W₅Nb₂ (R-3m), +0.5% equibiaxial strain in (0001)
functional: r2SCAN
mean density of states in a window of roughly ±0.2 eV centred on EF: 0.371 states/eV per atom
strain energy: 0.994 meV per atom
⟨σ∥⟩ (tension positive): 2.072 GPa

B₇P₂As₃Sb₂ (R3m)
functional: PBEsol
lowest zone-center optical phonon frequency (negative if imaginary): 63.75 cm-1

Cu₂SrSe₂ (I4/mmm)
functional: r2SCAN
mean atomic volume: 20 Å³ per atom

VNb₂N₃ (Amm2)
functional: AM05
mean density of states in a window of roughly ±0.2 eV centred on EF: 0.169 states/eV per atom

YNbN2 (P63/mmc), +4.5% biaxial strain in the (0001) plane, other dimensions held
functional: HSE06
lowest zone-center optical phonon frequency (negative if imaginary): 102.1 cm-1

InSiTe₃ (P-31m)
functional: r²SCAN+rVV10
unit-cell parameter a: 7.076 Å
c lattice constant: 7.212 Å
theoretical density: 5.582 g/cm^3
nearest-neighbor distance averaged over all atoms: 2.570 Å

Ru₂MoNb₃ (Cmmm)
functional: r2SCAN
mean density of states in a window of roughly ±0.2 eV centred on EF: 0.680 states/eV per atom

Zn₂CdMg₂Se₅ (R3m)
functional: PBEsol
formation energy: -0.8 eV/atom

Mg₂GeSe₄ (Fd-3m)
functional: r2SCAN
theoretical density: 4.498 g/cm^3
nearest-neighbor distance averaged over all atoms: 2.490 Å
unit-cell parameter a: 10.89 Å
average distance from the Se site to its first coordination shell: 2.409 Å

BiVTe (Pmn2₁)
functional: PBEsol
remark: not the ground state
lowest zone-center optical phonon frequency (negative if imaginary): 47.46 cm-1

Al₃Ga₂P₃As₂ (Imm2)
functional: PET-OMAD-S (machine-learned potential)
Debye temperature derived from elastic moduli: 398.4 K

Mo₂V₅ (I4/mmm), under 5 GPa
functional: AM05
mean density of states in a window of roughly ±0.2 eV centred on EF: 1.179 states/eV per atom

SnSr₂O₄ (Cmce), -3% equibiaxial strain in (100)
functional: MACE-MPA-0+D3(BJ) (machine-learned potential)
lowest zone-center optical phonon frequency (negative if imaginary): -57.21 cm-1

MoNbSeTe₃ (P3m1), -3% equibiaxial strain in (0001)
functional: rMGGAC
computed electronic band gap: 0.0 eV

ZrBiCuS₄ (Imma)
functional: r²SCAN+SOC
computed min. direct gap: 0.588 eV

TaW3N4 (Amm2)
functional: vdW-DF-cx
remark: doubtful: it includes the strain energy of another functional's geometry
formation energy: -0.8 eV/atom

BaSrAuAs (F-43m)
functional: M06-2X
computed min. direct gap: 3.248 eV

cubic antiperovskite PbSr₃O, +1% equibiaxial strain in (110)
functional: PBEsol
mean atomic volume: 27 Å³ per atom
experiment: unstrained PbSr3O (Pm-3m): volume 27.32 Å³/atom (diffraction)

AsSBr (P6₃mc)
functional: PBEsol+D3(BJ)
mean atomic volume: 22 Å³ per atom

CaN₆ (Fddd)
functional: SevenNet-l3i5 (machine-learned potential)
formation energy: -0.2 eV/atom
experiment: formation enthalpy 14.6 kJ/mol

MnPtNi4 (Cmmm), +1.5% uniaxial strain along [100]
functional: HSE06
computed electronic band gap: 0.0 eV

W₃MnB₈ (Fmmm)
functional: optB88-vdW
remark: not the ground state
mean density of states in a window of roughly ±0.4 eV centred on EF: 0.468 states/eV per atom
spin polarization near the Fermi level: 8.21 %
maximum site-projected spin moment: 3.019 Bohr magnetons

zinc-blende CdSe (F-43m), -1.5% uniaxial strain along [111]
functional: MN15
computed min. direct gap: 2.436 eV
experiment: unstrained CdSe (sphalerite, F-43m): band gap 1.7 eV (300 K, direct)

AgScLa₂ (P4mm)
functional: vdW-DF
formation energy: -0.1 eV/atom